Simulation summary

orthorhombic tin (space group Cmce) was studied in DFT-PBE, where its a equals 10.41 Å, its b lattice parameter equals 6.645 Å, its c equals 6.471 Å, its density equals 7.045 g/cm^3, its mean NN distance equals 3.247 Å and its separation of the closest pair of atoms equals 3.209 Å. Experimentally, Sn (A5, I41/amd) has a density of 7.3 g/cm³ (298 K).

Within DFT-PBEsol, the (0 1 0) face of monoclinic Ge₂SiN₄ (space group P2₁/m) (6.1 Å film) is found to have an electron affinity of 4.82 eV.

Within DFT-PBE, lead incorporated on the bismuth sublattice in rhombohedral NaBiTe₂ (space group R3̄m) (1 in 7) is found to have an a of 4.500 Å, a c of 23.01 Å, a doped-site bond distance d_avg, averaged over the 6 nearest neighbours of 3.240 Å and a change in cell volume per atom of -0.017 %.

orthorhombic ordered YRe₂Si₀.₅Ge₀.₅C (space group Amm2) was studied in rev-vdW-DF2, where its electronic DOS in a window of about ±0.4 eV centered on the Fermi energy equals 0.521 states/eV per atom.

Within PW91, tetragonal ordered Cs₀.₅K₀.₅Cl (space group P4/mmm) is found to have an alloy formation enthalpy from the Fm3̄m parent compounds KCl and CsCl of 37.45 meV atom⁻¹.

Within PET-MAD-S 1.6 (machine-learned potential), Tl substituting for Hg (site 1 of 2) in Hg5In2Te8 (space group I-4m2) (1 in 10) is found to have a substitutional energy of 0.03 eV.

Within DFT (LDA), the (110) surface of zinc-blende GaN (space group F-43m) (7.9 Å film) is found to have a calculated direct gap Eg,dir of 1.622 eV. Experiment gives bulk GaN (zincblende, F-43m) a band gap of 3.3 eV (0 K).

The (101̄0) face of cadmoselite (cadmium selenide) (11.2 Å film) was studied in HSE06@PBE, where its calculated direct gap Eg,dir equals 1.911 eV. Experimentally, bulk CdSe (hexagonal, P63mc) has a band gap of 1.7 eV.

Within PBE0, an isolated sheet of hexagonal boron nitride (space group P6̄m2) (4 layers) is found to have a calculated direct gap Eg,dir of 6.562 eV. As measured, BN (hexagonal (layered), P63/mmc) has a smallest direct gap of 6.42 eV (film, 300 K, photocurrent excitation spectroscopy).

The (11-20) surface of RuIr (space group P-6m2) (9.5 Å film) was studied in DFT-PBEsol, where its mean NN distance equals 2.587 Å, its slab thickness between the outermost nuclei equals 7.878 Å and its separation of the closest pair of atoms equals 2.562 Å.

A sheet of rhombohedral GeSe (space group R3m) (3 layers) was studied in rev-vdW-DF2, where its energy of cleavage equals 0.90 J/m².

Within DFT-PBE, the (112̄0) face of rhombohedral Ga₂CS (space group R3m) (3.5 Å film) is found to have a calculated direct gap Eg,dir of 1.847 eV.

Within DFT-PBE, the (1 0 0) face of tetragonal KH₂N (space group P4₂/ncm) (12.4 Å film) (remark: doubtful: it includes the strain energy of another functional's geometry) is found to have a specific surface energy of 0.02 J/m².

Within DFT-PBEsol, the (10-10) surface of Hf3Sb2S3 (space group P-62m) (18.7 Å film) is found to have a specific surface energy of 1.29 J/m².

Within MS2, rhombohedral GeBiSbTe₄ (space group R3m) is found to have a hole effective mass (harmonic mean over directions) of 0.144 m_e.

Within DFT-PBE, monoclinic HfTiMoN₃ (space group Pm) is found to have a mean atomic volume of 10.6 Å³/atom.

Within DFT-PBEsol, the (110) surface of HfMoN2O2 (space group C2/m) (11.2 Å film) (remark: doubtful: the cells may differ in a second way, such as a distortion that only some of them made, so their differences needn't come from the stated change) is found to have a specific surface energy of 0.58 J/m².

An isolated sheet of monoclinic ordered WSe₁.₅Te₀.₅ (space group C2/m) (2 layers) was studied in PBE+D3(BJ), where its E_vac − E_VBM equals 5.06 eV.

α-molybdenum disilicide (space group I4/mmm) was studied in DFT-PBEsol, where its electronic DOS in a window of about ±0.2 eV centered on the Fermi energy equals 0.085 states/eV per atom.

Within SevenNet-0 (machine-learned potential), the (101̄0) face of wurtzite aluminum nitride (10.8 Å film) is found to have a specific surface energy of 2.08 J/m².

Within hybrid DFT (HSE06), a sheet of BiSbSeTe2 is found to have an electron affinity of 4.28 eV.

Within MS2, a substitutional lithium impurity in bcc iron (12.5% Li) (remark: doubtful: the average over energy may be far from the value at the Fermi level itself, and can even change the other way) is found to have an electronic DOS in a window of about ±0.4 eV centered on the Fermi energy of 0.695 states/eV per atom and a spin polarisation near the Fermi level of 19.92 %.

Within DFT-PBE, a neutral hydrogen interstitial defect in ReO3-type tungstic oxide (32-atom cell) is found to have a calculated widest gap in the density of states around EF of 0.229 eV and a calculated energy of the lowest unoccupied state relative to the highest occupied state of 0.108 eV. In experiments on WO3 (P21/c), the band gap is 2.7 eV (n-type).

Within LDA (VWN), Ga2SeS (space group P-3m1) is found to have a calculated band gap Eg of 0.96 eV.